Task: estimate the DFT-PBEsol result for a V$_{4}$AlSe$_{8}$(001) slab (space group F-43m) (5.0 Å film).
Answer: magnetic moment per atom 0.23 μB per atom

Q: What does DFT-r2SCAN give for Ga substituting for Al (next to 8 Al, 4 Co, 1 Cu and 1 Ru) in RuCo3CuAl3 (space group P4mm) (1 in 12)?
A: The DOS within ~0.4 eV of E$_{F}$ is 0.565 states/eV per atom, the spin polarisation near the Fermi level is -39.51 %, the net μ$_{spin}$ per cell is 17.38 Bohr magnetons and the maximum local spin moment is 2.002 Bohr magnetons.

Task: estimate the DFT-r2SCAN result for substitutional manganese on the rhodium site in MgZrRuRh (space group F-43m) (1 in 8).
Answer: DOS within ~0.4 eV of E$_{F}$ 0.509 states/eV per atom, spin polarisation near the Fermi level -6.90 %, net μ$_{spin}$ per cell 4.158 Bohr magnetons and maximum local spin moment 3.922 Bohr magnetons

Q: What does DFT-HSE06 give for a MgCd$_{3}$SSe$_{3}$(010) slab (space group Cm) (6.4 Å film)?
A: The ionization potential is 6.49 eV.

Task: estimate the DFT-HSE06 result for a Ti$_{2}$TaNbO$_{8}$(010) slab (space group Immm) (9.9 Å film).
Answer: DOS within ~0.2 eV of E$_{F}$ 0.085 states/eV per atom, spin polarisation near the Fermi level 99.98 % and maximum local spin moment 0.756 Bohr magnetons

In the lab, BaSi2 (Pnma) shows a formation enthalpy of -140 kJ/mol (powder, Knudsen effusion vapour pressures).
Task: estimate the DFT (LDA) result for BaSi2 (space group Pnma) (remark: doubtful: it includes the strain energy of another functional's geometry).
Answer: heat of formation -0.41 eV atom⁻¹

Q: What does r²SCAN+D3(BJ) give for VSn$_{2}$Se$_{6}$ (space group R-3) (remark: not the ground state; doubtful)?
A: The DOS within ~0.2 eV of E$_{F}$ is 0.434 states/eV per atom.

Task: estimate the r²SCAN+rVV10 result for a neutral phosphorus-site vacancy in Ba$_{4}$PBiO (space group I4mm) (35-atom cell) (remark: doubtful).
Answer: net μ$_{spin}$ per cell 0.250 Bohr magnetons and maximum local spin moment 0.030 Bohr magnetons

Q: What does HLE17 give for substitutional platinum on the nickel site in SrNi$_{2}$F$_{6}$ (space group P-31m) (1 in 6)?
A: The net μ$_{spin}$ per cell is 12 Bohr magnetons and the maximum local spin moment is 1.716 Bohr magnetons.

Task: estimate the MS1 result for Y$_{2}$CF$_{2}$ (space group P-3m1) (remark: doubtful: it includes the strain energy of another functional's geometry).
Answer: heat of formation -2.51 eV atom⁻¹

Task: estimate the HSE06+D3(BJ) result for Hf$_{4}$ZrSSe$_{9}$ (space group Cm).
Answer: theoretical E$_{gap}$ 1.12 eV

Task: estimate the SevenNet-0 (machine-learned potential) result for substitutional arsenic on the sulfur site in MgZn$_{3}$S$_{4}$ (space group P-43m) (1 in 16).
Answer: substitution energy E$_{sub}$ 2.16 eV

Task: estimate the BEEF-vdW result for AlGaSiO$_{5}$ (space group Cmc2$_{1}$) (remark: doubtful: it includes the strain energy of another functional's geometry).
Answer: heat of formation -2.47 eV atom⁻¹

Task: estimate the DFT-PBEsol result for InAl$_{3}$P$_{2}$As$_{2}$ (space group Cm).
Answer: volume per atom 22.8 Å³ per atom

Q: What does DFT-PBEsol give for a neutral zinc-site vacancy in Rb$_{2}$CdZn$_{2}$S$_{4}$ (space group C2/m) (36-atom cell) (remark: doubtful)?
A: The net μ$_{spin}$ per cell is 0.474 Bohr magnetons and the maximum local spin moment is 0.126 Bohr magnetons.

Experimentally, AgInO2 (R-3m) has a band gap of 2.1 eV (3-layer polytype, powder, diffuse reflectance).
Task: estimate the HISS result for delafossite AgInO2 (space group R-3m).
Answer: theoretical largest energy gap near the Fermi level 2.529 eV and theoretical energy gap between occupied and unoccupied states 2.529 eV

Task: estimate the DFT-r2SCAN result for a SrZnO$_{2}$(10-10) slab (space group P3$_{1}$21) (6.5 Å film).
Answer: electron affinity 1.99 eV

Q: What does PBEsol+D3(BJ) give for substitutional bromine on the selenium site (site 1 of 5) in Sn$_{3}$GeS$_{3}$Se$_{5}$ (space group Pm) (1 in 10)?
A: The theoretical largest energy gap near the Fermi level is 0.329 eV and the theoretical energy gap between occupied and unoccupied states is 0.000 eV.

Measurements on Ta2O5 (phase not stated) find a band gap of 3.9 eV.
Task: estimate the DFT-HSE06 result for Ta$_{2}$O$_{5}$ (space group Cmmm).
Answer: theoretical largest energy gap near the Fermi level 3.593 eV and theoretical energy gap between occupied and unoccupied states 3.593 eV

Q: What does optB88-vdW give for S substituting for As in In2Ga4As3Sb3 (space group P31m) (1 in 9) (remark: doubtful: it includes the strain energy of another functional's geometry)?
A: The substitution energy E$_{sub}$ is -0.44 eV.

Q: What does optB88-vdW give for a neutral Ti-on-Sb antisite (next to 3 Ti and 3 Zr) in Zr3TiSb2As2 (space group P3m1) (32-atom cell, from the pure elements) (remark: doubtful: it includes the strain energy of another functional's geometry)?
A: The formation enthalpy is 3.55 eV.

Task: estimate the r²SCAN+D3(BJ)-ATM result for Y$_{3}$Zn$_{2}$Al$_{3}$ (space group Cmcm).
Answer: volume per atom 21.3 Å³ per atom

Task: estimate the PET-OMat-S (machine-learned potential) result for a neutral vanadium-site vacancy (site 2 of 2) in V$_{5}$RuSi$_{2}$ (space group P-4m2) (32-atom cell, from the pure elements).
Answer: formation enthalpy 2.47 eV

Task: estimate the DFT-r2SCAN result for a neutral zinc-site vacancy (site 4 of 5) in Cd$_{2}$HgZn$_{5}$S$_{8}$ (space group P1) (32-atom cell, from the pure elements).
Answer: formation enthalpy 4.47 eV

When bulk MgSnN2 (alloy, Fm-3m) is measured, the band gap is 2.3 eV.
Task: estimate the DFT-r2SCAN result for a MgSnN$_{2}$(110) slab (space group I-42d) (6.8 Å film).
Answer: theoretical E$_{gap}$ 1.09 eV

Task: estimate the r²SCAN+D3(BJ)+SOC result for a neutral Mg-on-Rh antisite in MgRh3Zn2O8 (space group R-3m) (28-atom cell, from the pure elements) (remark: doubtful: it includes the strain energy of another functional's geometry).
Answer: formation enthalpy -3.55 eV

Task: estimate the DFT (LDA) result for neutral interstitial rhenium in PbReF$_{6}$ (space group R-3) (32-atom cell).
Answer: theoretical largest energy gap near the Fermi level 0.233 eV and theoretical energy gap between occupied and unoccupied states 0.233 eV

Task: estimate the DFT-r2SCAN result for Cu$_{4}$TiSiSe$_{2}$Te$_{4}$ (space group Cm).
Answer: avg. distance from Ti to its 10 NNs 3.308 angstrom and avg. distance from Si to its 10 NNs 3.198 angstrom

Q: What does DFT-PBEsol give for a neutral arsenic-site vacancy (next to 3 Mo and 1 Nb) in MoNbAs$_{3}$ (space group C2/m) (30-atom cell)?
A: The DOS within ~0.4 eV of E$_{F}$ is 0.499 states/eV per atom.

Q: What does EAM (force field) give for Ta$_{3}$W$_{5}$ (space group R32)?
A: The volume per atom is 17.3 Å³ per atom.

Task: estimate the PBEsol+DMFT result for the (10-11) surface of Co3Cu2 (space group R-3m) (6.4 Å film).
Answer: largest local d moment surviving at long times in the paramagnet 1.468 Bohr magnetons, max. instantaneous d moment 1.819 Bohr magnetons and m*/m$_{band}$ 3.566

Q: What does BEEF-vdW give for In$_{4}$GaTe$_{4}$Se (space group Imm2)?
A: The DOS within ~0.2 eV of E$_{F}$ is 0.472 states/eV per atom.